DFT results

Crystal & Symmetry & experiment & Method & Result \\
\hline
CsCl-type MgPd & Pm-3m & volume = 15.78 Å³/atom (diffraction) & r²SCAN & V/N 15.7 A^3/atom \\
NiAs-type titanium monoantimonide & - & - & r²SCAN & smallest principal value of the plasma frequency tensor 2.08 eV; ħω_p (largest principal component) 3.98 eV; unscreened plasma frequency along a 2.08 eV; plasma frequency along the b axis 2.08 eV; c-axis plasma energy ħω_p 3.98 eV; Fermi velocity (RMS average) 2.80 10⁵ m/s \\